DFT results

Calculations on tetragonal K₂SnF₆ (P4₂/mnm) with r2SCAN shifted to the HSE06 gap yield a n_o(589 nm) of 1.36 and a real part of the refractive index for E ∥ c at 589 nm of 1.37.

With r2SCAN+rVV10 shifted to the HSE06 gap, we obtain for orthorhombic Ra₂ThS₄ (Pbam) a refractive index at 589 nm for light polarized along a of 2.30, a n_b(589 nm) of 2.29 and a real part of the refractive index for E ∥ c at 589 nm of 2.35.

Calculations on rhombohedral TlBiTeSe (R3m) with r2SCAN+rVV10 shifted to the HSE06 gap yield a n_o(589 nm) of 6.39 and a real part of the refractive index for E ∥ c at 589 nm of 6.17.

In the lab, GaSe (P-6m2) shows a refractive index of 2.993 (at 630 nm, in the basal plane, quoted from Abdullaev 1975) and a refractive index of 2.506 (at 1000 nm, along c, Mueller-matrix imaging ellipsometry). Calculations on GaSe (P-6m2) with r2SCAN+rVV10 shifted to the HSE06 gap yield a n_o(589 nm) of 2.89 and a real part of the refractive index for E ∥ c at 589 nm of 2.92.

With r2SCAN+rVV10 shifted to the HSE06 gap, we obtain for monoclinic C₁₀H₁₆CuIN₄S₂ (C2/c) a n(589 nm) at 59° from c of 1.69, a refractive index for 589 nm light polarised at an angle of 29° to the a-axis of 1.85 and a n_b(589 nm) of 2.03.

Calculations on CoTeO4 (P21/c) with r2SCAN+U shifted to the HSE06 gap yield a n(589 nm) at 16° from c of 2.16, a n_b(589 nm) of 2.19 and a refractive index for 589 nm light polarised at an angle of 38° to the a-axis of 2.28.

Calculations on Bi2MgZrO6 (R3) with r2SCAN shifted to the HSE06 gap yield a n_o(589 nm) of 2.36 and a real part of the refractive index for E ∥ c at 589 nm of 2.30.

With r2SCAN+U+rVV10 shifted to the HSE06 gap, we obtain for (NH4)2MoF6 (P-3m1) a n_o(589 nm) of 1.60 and a real part of the refractive index for E ∥ c at 589 nm of 1.59.

With r2SCAN+rVV10 shifted to the HSE06 gap, we obtain for rhombohedral K₅AuSb₂ (R-3m) a n_o(589 nm) of 2.72 and a real part of the refractive index for E ∥ c at 589 nm of 4.41.

Calculations on orthorhombic HgZn(AsO₄)(OH) (Pnma) with r2SCAN shifted to the HSE06 gap yield a refractive index at 589 nm for light polarized along a of 1.90, a n_b(589 nm) of 1.90 and a real part of the refractive index for E ∥ c at 589 nm of 2.00.

With r2SCAN+rVV10 shifted to the HSE06 gap, we obtain for C5H5AgClN5O4 (P-1) a refractive index for 589 nm light polarised at an angle of 55° to the b-axis of 1.59, a n(589 nm) at 10° from c of 1.93 and a refractive index for 589 nm light polarised at an angle of 33° to the a-axis of 2.00.

With r2SCAN shifted to the HSE06 gap, we obtain for tetragonal Ca₃Zn(SeO₃)₄ (I4₁/a) a n_o(589 nm) of 1.77 and a real part of the refractive index for E ∥ c at 589 nm of 1.76.

With r2SCAN+rVV10 shifted to the HSE06 gap, we obtain for triclinic C₁₄H₁₂Br₂O₂ (P-1) a refractive index for 589 nm light polarised at an angle of 35° to the a-axis of 1.59, a refractive index at 589 nm nearly normal to the ab plane of 2.09 and a refractive index for 589 nm light polarised at an angle of 53° to the b-axis of 2.16.

With r2SCAN shifted to the HSE06 gap, we obtain for trigonal ZnGaAlF₆ (P312) a n_o(589 nm) of 1.56 and a real part of the refractive index for E ∥ c at 589 nm of 1.55.

With r2SCAN shifted to the HSE06 gap, we obtain for monoclinic Cs₂Pb₃F₈ (C2/m) a refractive index at 589 nm nearly normal to the bc plane of 1.60, a n(589 nm) at 6° from c of 1.63 and a n_b(589 nm) of 1.63.

Calculations on tetragonal KIF₄ (I4/mcm) with r2SCAN shifted to the HSE06 gap yield a n_o(589 nm) of 1.58 and a real part of the refractive index for E ∥ c at 589 nm of 1.71.